Computed values

| crystal | space group | case | functional | remark | result | observed |
|---|---|---|---|---|---|---|
| Ag2PbO2 (silver plumbite) | C2/c | -4.5% biaxial strain parallel to (001), zero out-of-plane strain | r²SCAN | - | energy relative to the unstrained cell 28.96 meV/atom; mean in-plane stress, positive in tension -6.187 GPa | - |
| CsBe2BO3F2 | R32 | - | AM05 | - | mean electron mass 0.51 electron masses | - |
| vanadium tungsten nitride VWN2 | P-6m2 | - | LDA | doubtful: it includes the strain energy of another functional's geometry | energy of formation -1.10 eV per atom | - |
| ordered Ga0.5Al0.5N | Pmn2_1 | uniaxially strained by +2.4% along [100], zero transverse strain | PBE | - | mean distance to the nearest neighbour 1.929 Å; shortest distance from Al to its first shell of neighbours 1.906 Å; longest distance from Al to its first shell of neighbours 1.936 Å | - |
| silver lithium oxide AgLiO | P4/mmm | - | PBE | - | bulk modulus 77 GPa | - |
| CuGaSSe | P3m1 | +1.5% strain applied along the [0001] axis | PBEsol | - | lattice constant a 3.834 Å; lattice constant c 6.397 Å; density 4.981 g/cm³; mean distance to the nearest neighbour 2.306 Å; shortest distance from Se to its first shell of neighbours 2.350 Å; longest distance from Se to its first shell of neighbours 2.351 Å | - |
| hafnium tantalum niobium nitride HfTaNbN3 | P2_1/m | -0.8% strain applied along the [100] axis | PET-OMat-S (machine-learned potential) | - | volume 11.2 Å³ per atom | - |
| rubidium scandium silver bromide Rb2ScAgBr6 | Fm-3m | (111) biaxial strain, ε = +1.5% | optB88-vdW | - | mean electron mass 0.52 electron masses | - |
| intermetallic WNb2 | P-3m1 | (0001) biaxial strain, ε = -0.5% | LDA | - | density of states within about 0.2 eV of the Fermi level 0.928 states/eV per atom | - |
| Mg3Al4 | C2/m | - | PET-MAD-S 1.6 (machine-learned potential) | - | energy of formation 0.04 eV per atom | - |
| TaS2 (tantalum disulfide) | - | sheet, strained +1% along both in-plane axes | PBE | - | calculated band gap 0.00 eV | - |
| Ba2FeNbO6 | P4/mmm | - | PBE | not the ground state | density of states within about 0.2 eV of the Fermi level 0.261 states/eV per atom; spin polarisation near the Fermi level -44.67 %; largest spin moment on one atom 3.350 μB | - |
| tantalum niobium molybdenum carbide TaNbMoC3 | Imm2 | - | PBE | doubtful: it includes the strain energy of another functional's geometry | energy of formation -0.40 eV per atom | - |
| ordered Mg0.75Zn0.25O | Pm-3m | at 20 GPa | LDA | - | lowest optical phonon at the zone centre (negative if imaginary) 200.7 cm⁻¹; mean electronic relative permittivity 3.563 | - |
| tantalum niobium carbide Ta6NbC7 | R-3m | at 6 GPa | PBEsol | - | volume 10.8 Å³ per atom | - |
| NaCrGe2O6 | C2/c | - | PBE+U | - | volume 12.0 Å³ per atom | volume 11.41 Å³/atom (295 K, diffraction) |
| WZ indium phosphide | - | +3.6% strain applied along the [0001] axis | LDA | - | calculated smallest direct gap 0.268 eV | InP (P63mc): band gap 1.42 eV (nanostructure, 300 K, photoluminescence) |
| CuAu-ordered copper indium sulfide | - | +1% strain applied along the [100] axis | PET-OMAD-S (machine-learned potential) | without LO-TO splitting | top optical phonon 296 cm⁻¹ | unstrained CuInS2 (I-42d): highest zone-centre phonon 328 cm⁻¹ (infrared spectroscopy) |
| Pb3Hf2SnO9 | P4/mmm | - | r²SCAN | - | calculated smallest direct gap 3.016 eV | - |
| potassium indium bromide KInBr2 | P-3m1 | - | PBEsol | - | volume 34.9 Å³ per atom | - |
| ordered Ge0.25Si0.75O2 | Pmmm | under +2.25% shear between [001] and [100] | PBE | - | lowest optical phonon at the zone centre (negative if imaginary) 189.7 cm⁻¹ | - |
| MnFeNiO4 | Imma | - | PBEsol | - | net moment 0.14 μB per atom | - |
| copper lithium fluoride CuLi2F3 | I4/mmm | - | PBE | - | volume 10.4 Å³ per atom | - |
| intermetallic Ca4Li2PbBi | R-3m | - | PET-OMAD-S (machine-learned potential) | without LO-TO splitting | top optical phonon 249 cm⁻¹ | - |